Al2PAs in R3m, (0001) biaxial strain, ε = +0.5%
functional: DFT-PBEsol
total (electronic + ionic) dielectric constant: 11.1

ZrNbO4 in P-4m2
functional: LAK
remark: doubtful: it includes the strain energy of another functional's geometry
ΔH_f: -3.20 eV per atom

W2MoS5Se, nanosheet, uniaxial Δa/a_0 = +0.5%, with a the shortest lattice vector
functional: HSE06@PBE
remark: doubtful
ionization potential: 5.96 eV

ScTaMo2 in P2/m
functional: PET-OMAD-S (machine-learned potential)
atomic volume: 16.8 A^3/atom

MgZn2Te3 in Imm2, +3% biaxial strain parallel to (001), zero out-of-plane strain
functional: DFT-PBEsol
hole effective mass (harmonic mean over directions): 0.234 mₑ
strain energy: 15.11 meV/atom
mean in-plane stress (negative in compression): 2.551 GPa

PAsO4 in Pnma
functional: HSE06@PBE
calculated band gap E_g: 6.49 eV

Pt2Fe3 in C2/m, same cell size and shape as Mn2Fe3
functional: DFT-PBE
⟨d_NN⟩: 2.365 angstrom
average Pt-site bond length (8 nearest neighbors): 2.493 angstrom

InAlN2 in Pmn21
functional: PET-OMAD-S+D3(BJ) (machine-learned potential)
atomic volume: 12.5 A^3/atom

Zn2SSe in Pmn21
functional: DFT-PBEsol
remark: without LO-TO splitting
ω_max(Γ): 320 cm-1

La2Lu2N3F3 in Pm, +2% biaxial strain in the (001) plane
functional: DFT-PBEsol
calculated band gap E_g: 1.17 eV

theta-Al2O3 in C2/m
functional: DFT-PBE
shortest Al–X distance (X in the first shell): 1.770 angstrom
maximum first-shell Al–neighbour separation r_max: 2.020 angstrom

GeSi3C4 in P3m1, -1.5% biaxial strain in the (0001) plane, other dimensions held
functional: GFN1-xTB (tight binding)
strain energy: 8.370 meV/atom
mean in-plane stress (negative in compression): -7.989 GPa

Sc2Hf3C4O in R3m
functional: DFT-PBEsol
calculated density: 9.401 g/cm^3
⟨d_NN⟩: 2.242 angstrom
lattice parameter a: 3.253 angstrom
length of lattice vector c: 39.86 angstrom
average O-site bond length (6 nearest neighbors): 2.356 angstrom

SiC in P3m1
functional: PET-OMAD-S (machine-learned potential)
atomic volume: 10.3 A^3/atom
experiment: SiC (R3m): volume = 10.33 Å³/atom (diffraction)

NiPS3 in C2/m
functional: DFT-PBE
remark: doubtful: it includes the strain energy of another functional's geometry
ΔH_f: -0.26 eV per atom

VPt2Te6 in C2/m
functional: DFT-HSE06
highest spin moment of any atom: 1.971 μ_B

GeSiO4 in C2221, strained +1.2% in shear between [010] and [100]
functional: DFT-PBEsol
hole effective mass (harmonic mean over directions): 2.646 mₑ
strain energy: 0.160 meV/atom
tangential stress: 0.322 GPa

Cd3SeTe2 in P3m1, under uniaxial strain of +1% in the [0001] direction
functional: PET-MAD-S 1.6 (machine-learned potential)
atomic volume: 33.2 A^3/atom

ScGe2SbSe5 in P3m1
functional: rev-vdW-DF2
remark: doubtful
hole effective mass (harmonic mean over directions): 0.806 mₑ

SiO2 in I41/amd
functional: DFT-r2SCAN
remark: doubtful: it includes the strain energy of another functional's geometry
ΔH_f: -2.85 eV per atom
experiment: SiO2 (alpha, P3121): formation enthalpy = -910.94 kJ/mol (298 K)

RuCu in R-3m
functional: DFT-PBEsol
calculated density: 10.83 g/cm^3
⟨d_NN⟩: 2.612 angstrom
lattice parameter a: 2.612 angstrom
length of lattice vector c: 12.81 angstrom
average Ru-site bond length (12 nearest neighbors): 2.613 angstrom

HfZrO4 in Pc, -1.5% biaxial strain in the (100) plane
functional: DFT-PBE
atomic volume: 11.6 A^3/atom

Sc2CN in R-3m
functional: DFT-PBE
ΔH_f: -1.03 eV per atom

lautite (CuAsS)
functional: DFT-PBE
atomic volume: 20.1 A^3/atom
experiment: volume = 19.37 Å³/atom (diffraction)

Rb2CrTlF6 in Fm-3m
functional: vdW-DF-cx
highest spin moment of any atom: 2.730 μ_B

umangite (Cu3Se2), (001) biaxial strain, ε = +1%
functional: DFT-r2SCAN
ε_⊥ (normal to the (001) plane): -1.209 %

Ge4STe3 in Pm, (001) biaxial strain, ε = +1.5%
functional: rev-vdW-DF2
atomic volume: 27.2 A^3/atom

MgZnBr4 in Cmmm
functional: SevenNet-l3i5 (machine-learned potential)
ΔH_f: -1.19 eV per atom

GeO2 in P6222, P = 6 GPa
functional: DFT (LDA)
lattice parameter a: 5.119 angstrom
calculated density: 3.877 g/cm^3
experiment: GeO2 (rutile, P42/mnm) at ambient pressure: density = 6.28 g/cm³ (298 K)

TaN in I41md, (001) biaxial strain, ε = -1%
functional: DFT-r2SCAN
lattice parameter a: 2.877 angstrom
length of lattice vector c: 10.30 angstrom
calculated density: 15.19 g/cm^3
⟨d_NN⟩: 2.201 angstrom
shortest N–X distance (X in the first shell): 2.201 angstrom
maximum first-shell N–neighbour separation r_max: 2.253 angstrom
experiment: unstrained TaN (phase not stated): density = 14 g/cm³

Cu2InGaS4 in I-4
functional: PET-OMat-S (machine-learned potential)
atomic volume: 20.4 A^3/atom

HfMoCN in R3m
functional: AM05
calculated band gap E_g: 0.00 eV